compound	symmetry	observed	theory	volume [Å³ per atom]
B2 GdRh	-	volume = 20.27 Å³/atom (diffraction)	B3LYP	21.5
alpha-P4S3	-	volume = 24.29 Å³/atom (diffraction)	BEEF-vdW	30.3
cubic NaClO3	-	volume = 14.12 Å³/atom (diffraction)	revTPSS	14.8
Dy4GaSbS9	Aea2	volume = 21.73 Å³/atom (293 K, diffraction)	r2SCAN+rVV10	21.6